{"formula": "Cu2S2Se2SiZn", "sg": "Pmn2_1, #31", "xc": "HSE06 with spin-orbit coupling", "computed bandgap [eV]": 2.29}
{"formula": "AgCdCuGeSe4", "sg": "I-4, #82", "xc": "HSE", "computed bandgap [eV]": 0.78}
{"formula": "CuHg2AlTe4", "sg": "Pmn21", "xc": "HSE", "computed bandgap [eV]": 0.96}
{"formula": "Bi3S2Te2", "sg": "C2/m, #12", "xc": "r2SCAN+rVV10", "computed bandgap [eV]": 0.00}
{"formula": "GeIn2Te", "sg": "I-42d, #122", "xc": "r2SCANh", "computed bandgap [eV]": 0.60}
{"formula": "bismuth arsenate (BiAsO4)", "sg": "I4_1/a, #88", "xc": "G0W0 with spin-orbit coupling", "computed bandgap [eV]": 4.38}
{"formula": "GaGeO3", "sg": "P-31m, #162", "xc": "DD-RSH-CAM with spin-orbit coupling", "computed bandgap [eV]": 5.46}
{"formula": "CaNb2O6", "sg": "Pbcn", "xc": "HSE", "computed bandgap [eV]": 5.29}
{"formula": "As3Ga5Te3", "sg": "Pmm2, #25", "xc": "HSE", "computed bandgap [eV]": 0.38}
{"formula": "ordered In0.875Al0.125As", "sg": "F-43m, #216", "xc": "HSE", "computed bandgap [eV]": 0.62}
{"formula": "CsCu2Te6Y3", "sg": "C2/m, #12", "xc": "HSE", "computed bandgap [eV]": 1.11}
{"formula": "K4Se4Sn", "sg": "Pnma, #62", "xc": "DD-r2SCANH with spin-orbit coupling", "computed bandgap [eV]": 3.58}
{"formula": "Lu2O7Pb2", "sg": "Fd-3m, #227", "case": "start: r²SCAN", "xc": "GW (G0W0@r2SCAN)", "computed bandgap [eV]": 2.47}
{"formula": "Cd2OTe", "sg": "I-42d, #122", "xc": "HSE", "computed bandgap [eV]": 0.45}
{"formula": "BaO3Zn2", "sg": "Cmc2_1, #36", "xc": "DD-RSH-CAM with spin-orbit coupling", "computed bandgap [eV]": 5.06}
{"formula": "monoclinic Cu2S3Si", "xc": "DD-RSH-CAM with spin-orbit coupling", "computed bandgap [eV]": 2.96, "observed": "band gap 2.56 eV (powder)"}
{"formula": "wallisite (As2CuPbS5Tl)", "xc": "HSE", "computed bandgap [eV]": 2.00}
{"formula": "Ba3SrRu2O9", "sg": "C2/c", "xc": "r²SCAN", "computed bandgap [eV]": 1.49}
{"formula": "N2RbV", "sg": "I-42d, #122", "xc": "HSE", "computed bandgap [eV]": 1.38}
{"formula": "Al2Zn", "sg": "P-3m1, #164", "xc": "r2SCAN+D4", "computed bandgap [eV]": 0.00}
{"formula": "CuInS5Zn3", "sg": "C222_1, #20", "xc": "HSE", "computed bandgap [eV]": 2.01}
{"formula": "RbSe2Y", "sg": "P6_3/mmc, #194", "xc": "HSE", "computed bandgap [eV]": 2.86}
{"formula": "CsAsTeO6", "sg": "P312", "xc": "HSE", "computed bandgap [eV]": 4.89}
{"formula": "gallium monoxide (GaO)", "sg": "Imm2, #44", "xc": "DD-r2SCANH with spin-orbit coupling", "computed bandgap [eV]": 3.82}